Simulation summary

Ce2YScO6 (P3m1) by GGA-PBEsol → volume per atom 14 Å³ per atom
Si2SeCTe5 (P3m1) by optB88-vdW (remark: doubtful) → electronic density of states near the Fermi level (within about 0.2 eV) 0.154 states/eV per atom
Ba3HfPb2O9 (P4/mmm) by SevenNet-l3i5 (machine-learned potential) → arithmetic mean of the Voigt and Reuss shear moduli 71.03 GPa, VRH Young's modulus 177.4 GPa
Zr4CN3 (Pm-3m), under biaxial strain of -3% in the (001) plane by PET-MAD-S 1.6 (machine-learned potential) → volume per atom 12 Å³ per atom
δ-tungsten mononitride, under biaxial strain of -2.25% in the (0001) plane by PET-OMAD-S (machine-learned potential) → volume per atom 10 Å³ per atom; vs experiment: unstrained WN (P-6m2): volume 10.23 Å³/atom (diffraction)
Ga3Sc2AlPN5 (P3), under biaxial strain of +3% in the (11-20) plane by GGA-PBEsol → electron effective mass m* 0.41 m_e
MgPb3Zn2Te6 (P3m1) by BLYP → calculated lowest direct bandgap 0.790 eV
Cu2Zn3O5 (Imm2) by AM05 → electronic density of states near the Fermi level (within about 0.2 eV) 0.654 states/eV per atom, largest atomic spin magnetic moment 0.000 Bohr magnetons
ordered Cd0.25Zn0.75O (Amm2) by PBE+D4 → volume per atom 14 Å³ per atom
TiTaNbN3 (Imm2), under biaxial strain of +2.4% in the (010) plane by r²SCAN → a-axis length 3.134 Å, b lattice parameter 4.298 Å, unit-cell parameter c 9.562 Å, density ρ 9.381 g cm⁻³, mean NN distance 2.135 Å, min. Ta–1NN distance 2.164 Å
CdIn (Pm-3m) by PET-OMAD-S (machine-learned potential) → volume per atom 24 Å³ per atom
NaCl-type lithium bromide by GGA-PBEsol (remark: without LO-TO splitting) → highest Γ-point phonon frequency 181 1/cm; vs experiment: LiBr (Fm-3m): highest zone-centre phonon 170 cm⁻¹ (film, far-infrared transmission)
PbSe, sheet, +1% uniaxial strain in its plane, at right angles to a shortest lattice vector by r²SCAN → calculated lowest direct bandgap 1.647 eV
ordered Mo0.5W0.5N (P-6m2), under biaxial strain of -1% in the (0001) plane by PET-OMat-S (machine-learned potential) → volume per atom 10 Å³ per atom
AgAs2 (Pnnm) by GGA-PBEsol → electronic density of states near the Fermi level (within about 0.2 eV) 0.264 states/eV per atom
AgPd2AuIn2 (P3m1) by PET-OMAD-S (machine-learned potential) → volume per atom 17 Å³ per atom
Cd4Mn2Se3Te3 (Pm) by GGA-PBE → formation energy from the elements -0.4 eV per atom
NbCr2Si6 (C222), under biaxial strain of -1% in the (001) plane by DFT-LDA → electronic density of states near the Fermi level (within about 0.2 eV) 0.457 states/eV per atom
InGa2P2As (P3m1), at 4 GPa by PET-MAD-S 1.6 (machine-learned potential) → volume per atom 22 Å³ per atom
cubic perovskite lead(II) zirconate by BLYP (remark: without LO-TO splitting) → highest Γ-point phonon frequency 502 1/cm
InTe (Fm-3m) by r2SCAN+D3(BJ) (remark: doubtful: it includes the strain energy of another functional's geometry) → relative energy vs. the P-6m2 polymorph 49.70 meV atom⁻¹
PbHfH6 (R-3m) by GGA-PBE → volume per atom 9 Å³ per atom
zincblende Si0.5Ge0.5 (F-43m) by GGA-PBEsol → volume per atom 21 Å³ per atom
α-quartz silicon(IV) oxide by GW (G0W0@PBEsol) → calculated lowest direct bandgap 9.070 eV; vs experiment: SiO2 (P42/mnm): optical gap 8.75 eV (single crystal, 290 K, optical absorption threshold)
Zn3InGaO6 (R3m), +3.6% (0001) biaxial strain, out-of-plane dimension fixed by GGA-PBEsol (remark: doubtful: the differences between the cells may be largely numerical noise or rounding) → mh* (harmonic average over directions) 0.844 m_e
NbOsO4 (Cmmm), -1% strain applied along the [100] axis by r²SCAN → volume per atom 11 Å³ per atom
GeIn2Te4, isolated sheet by r²SCAN → work function Φ 5.3 eV
NbMo7N8 (P3m1) by WC (remark: doubtful: it includes the strain energy of another functional's geometry) → formation energy from the elements -0.7 eV per atom
IrCu (R-3m), initial space group C2/m by RPBE (remark: doubtful) → electronic density of states near the Fermi level (within about 0.2 eV) 1.186 states/eV per atom, relative energy E_rel vs. the CuPt-type polymorph -9.24 meV atom⁻¹
Ge2Sb2Se5 (Cm) by HSE → calculated band gap 0.2 eV
Fe2Co2Ni (C2/m), at 5 GPa by GGA-PBE → a-axis length 8.217 Å, b lattice parameter 2.474 Å, unit-cell parameter c 6.105 Å, density ρ 8.711 g cm⁻³, mean NN distance 2.450 Å, min. Ni–1NN distance 2.464 Å
Ni4Al3Sn (Im-3m) by r²SCAN → volume per atom 13 Å³ per atom